DFT results

Within DFT (PBE), a (110) slab of B2 nickel monoaluminide (film thickness 16.4 Å) is found to have a work function φ of 4.77 eV. Experimentally, it has a work function of 4.81 eV (CsCl structure (B2), (110) face, photoemission low-energy cutoff).
A neutral sulfur vacancy (V_S) (site 8 of 8) in HfZrSn4S8Se4 (space group P1) (36-atom host supercell) was studied in HSE06 hybrid DFT, where its calculated max. energy gap near EF equals 1.139 eV and its calculated HOMO-LUMO gap equals 1.139 eV.
Within DFT (PBEsol), a niobium substitutional on hafnium (Nb_Hf) (next to 2 S, 2 Se and 2 Te) in a sheet of Hf2SSe2Te (12.5% Nb-doped) is found to have a DOS within ~0.4 eV of EF of 0.302 states/eV per atom.
Within PET-MAD-S 1.6 (machine-learned potential), Ga2AlAs2Sb (space group P3m1) is found to have a bulk modulus B of 61 GPa.
Within SevenNet-0 (machine-learned potential), Si substituting for As (next to 4 In) in In2GaAs2Sb (space group P3m1) (1 in 8) is found to have a substitutional energy of 0.93 eV.
Within DFT (PBEsol), a hydrogen substitutional on nitrogen (H_N) (next to 3 Hf and 3 Zr) in HfZr2CN2 (space group P3m1) (1 of 8 replaced) is found to have a substitutional energy of 2.87 eV.
A (110) slab of B2 rubidium chloride (film thickness 16.5 Å) was studied in LAK, where its electron affinity χ equals 0.70 eV. Experiment gives RbCl (Fm-3m) an electron affinity of 0.5 eV (film, photoelectric yield with synchrotron radiation).
CSi3 (space group R3m) was studied in DFT (PBE), where its average volume per atom equals 14.9 Å^3/atom.
Within DFT (PBEsol), Sr3HfNb2O9 (space group Cmmm) is found to have an E_f of -3.13 eV per atom.
An atomically thin sheet of monoclinic germanium arsenide (layer number N = 1) was studied in r2SCAN+D3(BJ), where its directionally averaged hole effective mass (harmonic mean) equals 0.386 m0.
Within vdW-DF, a manganese substitutional on iron (Mn_Fe) in LiFeP (space group P4/nmm) (1 of 8 replaced) is found to have a DOS within ~0.4 eV of EF of 0.529 states/eV per atom, a spin polarization near the Fermi level of -13.38 %, a total spin moment ms of the cell of 1.752 μB and a largest single-site spin moment (m_max) of 1.365 μB.
Within DFT (PBE), the (110) surface of zinc-blende InSb (space group F-43m) (11.5 Å film) (remark: doubtful: it includes the strain energy of another functional's geometry) is found to have a surface energy γ of 0.35 J m-2.
A (100) slab of ordered Hf0.75Zr0.25N (space group Imm2) (film thickness 4.7 Å) was studied in r2SCAN meta-GGA (remark: doubtful: it includes the strain energy of another functional's geometry), where its surface energy γ equals 2.78 J m-2.
Within DFT (PBE), the (100) surface of Pt2GeSi (space group Pmn21) (3.6 Å film) (remark: doubtful: it includes the strain energy of another functional's geometry) is found to have a surface energy γ of 0.97 J m-2.
Within DFT (PBEsol), a (100) slab of CoNiB2 (space group C2/m) (film thickness 3.6 Å) is found to have a DOS within ~0.2 eV of EF of 0.600 states/eV per atom.
Hg2STe (space group R3m) was studied in r2SCAN+D4, where its DOS within ~0.2 eV of EF equals 0.063 states/eV per atom.
Within DFT (PBE), a (101) slab of ZnZr2 (space group I4/mmm) (film thickness 6.3 Å) is found to have a surface energy γ of 1.63 J m-2.
Within DFT (PBE), a (100) slab of Ga3Al2AsSb4 (space group Imm2) (film thickness 4.3 Å) (remark: doubtful: it includes the strain energy of another functional's geometry) is found to have a surface energy γ of 0.40 J m-2.
Within DFT (PBE), the (11-20) surface of HfWN2 (space group P-6m2) (3.7 Å film) is found to have a work function φ of 3.07 eV.
Within HSE06 hybrid DFT, a (010) slab of AlBN2 (space group Pmc21) (film thickness 5.0 Å) is found to have a calculated energy band gap of 3.38 eV.
Within DFT (PBE), the (111) surface of L12 MnNi3 (space group Pm-3m) (8.2 Å film) is found to have a DOS within ~0.2 eV of EF of 1.064 states/eV per atom, a spin polarization near the Fermi level of -28.42 % and a largest single-site spin moment (m_max) of 3.645 μB.
A lead substitutional on lithium (Pb_Li) (site 1 of 2) in Li2NbBiO6 (space group R3) (1 of 14 replaced) was studied in DFT (PBEsol), where its substitutional energy equals 1.16 eV.
A neutral Hf-on-Fe antisite in C15 HfFe2 (space group Fd-3m) (24-atom cell) was studied in DFT (PBE), where its DOS within ~0.4 eV of EF equals 0.837 states/eV per atom, its spin polarization near the Fermi level equals -5.01 %, its total spin moment ms of the cell equals 22.03 μB and its largest single-site spin moment (m_max) equals 1.878 μB.
BaCaZr2O6 (space group Fm-3m) was studied in PBE0@PBE, where its calculated energy band gap equals 5.81 eV.